SCAN predicts that ScGaAlN3 (I4mm) (+4.5% shear strain between [110] and [001]) has a hole effective mass m_h* harmonically averaged over directions of 0.375 m_0, a strain energy of 12.89 meV/atom and a shear stress τ of 9.390 GPa. PBE+D3(BJ) gives wurtzite AlN (pressure: 3 GPa) a hole effective mass m_h* harmonically averaged over directions of 0.674 m_0. LDA predicts that YGaN₂ (P3m1) ((11-20) in-plane biaxial strain of -2.25%, no out-of-plane cell relaxation) (remark: doubtful) has a hole effective mass m_h* harmonically averaged over directions of 1.981 m_0. PBEsol predicts that N-phase NaNbO₃ (remark: doubtful) has a hole effective mass m_h* harmonically averaged over directions of 3.279 m_0. revTPSS gives BeZnS₂ (P6₃mc) a hole effective mass m_h* harmonically averaged over directions of 0.552 m_0. vdW-DF-cx predicts that HfPtSi (F-43m) has a hole effective mass m_h* harmonically averaged over directions of 0.455 m_0. PBEsol gives CuAu-ordered Ga₀.₅Al₀.₅N (P-4m2) ((001) biaxial strain, ε = +2.4%) (remark: doubtful) a hole effective mass m_h* harmonically averaged over directions of 0.542 m_0. When NaBr (Fm-3m) is measured, the shear modulus is 12 GPa (polycrystal, 298 K), the Young's modulus is 29 GPa, the C11 is 40.12 GPa (NaCl structure, single crystal, 298 K, adiabatic, ultrasonic) and the C12 is 9.7 GPa (rock-salt, single crystal, 293 K). PBEsol predicts that rock-salt NaBr (Fm-3m) has a hole effective mass m_h* harmonically averaged over directions of 0.947 m_0, a Hill shear modulus of 12.33 GPa, a Hill Young's modulus E_H of 31.17 GPa, a single-crystal elastic constant C11 of 47.36 GPa and a single-crystal elastic constant C12 of 9.42 GPa. PBEsol predicts that rhombohedral NaN₃ (+3% uniaxial strain parallel to [11-20]) (remark: doubtful: the cells may differ in a second way, such as a distortion that only some of them made, so their differences needn't come from the stated change) has a hole effective mass m_h* harmonically averaged over directions of 2.513 m_0, a strain energy of 0.514 meV/atom and a uniaxial normal stress (compression negative) of 0.532 GPa. LDA predicts that rocksalt CaS (Fm-3m) ((001) biaxial strain, ε = -0.75%) has a hole effective mass m_h* harmonically averaged over directions of 0.447 m_0, a strain energy of 1.319 meV/atom and an average in-plane normal stress (+ tensile, − compressive) of -1.345 GPa. PBEsol gives BeHgS₂ (P-4m2) a hole effective mass m_h* harmonically averaged over directions of 0.303 m_0, a Hill shear modulus of 31.31 GPa, a Hill Young's modulus E_H of 82.60 GPa, a single-crystal elastic constant C11 of 118.5 GPa and a single-crystal elastic constant C12 of 38.31 GPa. LDA predicts that YScGa₂N₄ (P4mm) (remark: doubtful) has a hole effective mass m_h* harmonically averaged over directions of 0.392 m_0. PBE+SOC predicts that cubic HgF₂ has a hole effective mass m_h* harmonically averaged over directions of 2.227 m_0. Experiment gives unstrained CdTe (F-43m) a hole mass of 0.72 mₑ (of the heavy hole). PBEsol predicts that zincblende CdTe (-1% uniaxial strain parallel to [111]) has a hole effective mass m_h* harmonically averaged over directions of 0.140 m_0, a strain energy of 0.641 meV/atom and a uniaxial normal stress (compression negative) of -0.502 GPa. PBEsol+D3 gives GaAl₂P₂N (Cm) a hole effective mass m_h* harmonically averaged over directions of 0.468 m_0. r2SCAN+D3(BJ) gives B1 SrSe (-2.4% axial strain along [110] at fixed cross-section) a hole effective mass m_h* harmonically averaged over directions of 0.458 m_0, a strain energy of 5.553 meV/atom and a uniaxial normal stress (compression negative) of -2.211 GPa.